In experiments on unstrained WSe2 (P63/mmc), the smallest direct gap is 1.69 eV (0 K, reflectance of the A exciton). When tungsten diselenide [P-6m2, No. 187] (+1.8% shear strain between [11-20] and [1-100]) is calculated with DFT (r2SCAN), the computed direct gap Eg,dir is 1.618 eV.

We ran DFT (PBEsol) on LaY5Sc2O12 [P1, No. 1] (at 6 GPa) and found that its computed direct gap Eg,dir is 4.574 eV.

We ran DFT (r2SCAN) on RbAgCdS2 [P2/c, No. 13] and found that its computed direct gap Eg,dir is 2.384 eV.

When Ba2Sr2Se3Te [I4/mmm] (at 8 GPa) is calculated with hybrid DFT (HSE06), the computed direct gap Eg,dir is 2.182 eV.

When CsKO2 [C2/c] is calculated with GW (G₀W₀@r2SCAN), the computed direct gap Eg,dir is 3.954 eV.

We ran DFT (r2SCAN) on pyrochlore calcium pyrotantalate (+1.6% uniaxial strain along [111]) and found that its computed direct gap Eg,dir is 2.682 eV.

We ran hybrid DFT (HSE06) on CuAg3Zn2Si2S8 [P1, No. 1] (+2% uniaxial strain along [010], other dimensions held) and found that its computed direct gap Eg,dir is 2.487 eV.

We ran r2SCAN50 on MgHgSe2 [P-4m2, No. 115] and found that its computed direct gap Eg,dir is 3.686 eV.

We ran HSEsol on HfZrS2Se2 [P2/m, No. 10] and found that its computed direct gap Eg,dir is 1.299 eV.

When Bi4Te4SeS [P2/m, No. 10] (-2.25% uniaxial strain along [010]) is calculated with evGW@r2SCAN, the computed direct gap Eg,dir is 0.775 eV.

We ran evGW0@r2SCAN on GaNbF8 [Cmmm, No. 65] and found that its computed direct gap Eg,dir is 8.509 eV and its median optical transition energy E_med is 16.32 eV.

When lanthanum zirconate [Fd-3m, No. 227] is calculated with RS-DDH, the computed direct gap Eg,dir is 6.199 eV.

We ran MGGAC on Ca2MoO5 [C2, No. 5] and found that its computed direct gap Eg,dir is 3.587 eV.

When HfO3 [Cmcm] (+0.5% biaxial strain in the (010) plane) is calculated with MS0, the computed direct gap Eg,dir is 4.296 eV.

Experimentally, SrCu2O2 (I41/amd) has a band gap of 3.2 eV (p-type). We ran hybrid DFT (HSE06) on SrCu2O2 [I4_1/amd, No. 141] (-2% biaxial strain in the (100) plane) and found that its computed direct gap Eg,dir is 3.207 eV, its directionally averaged hole effective mass (harmonic mean) is 0.839 m0, its strain energy per atom is 6.722 meV atom⁻¹ and its direction-averaged in-plane stress σip (positive for tension) is -3.693 GPa.

When cyclododecasulfur (sulphur) (+1.6% biaxial strain in the (010) plane) is calculated with r2SCAN+D3(BJ), the computed direct gap Eg,dir is 2.541 eV.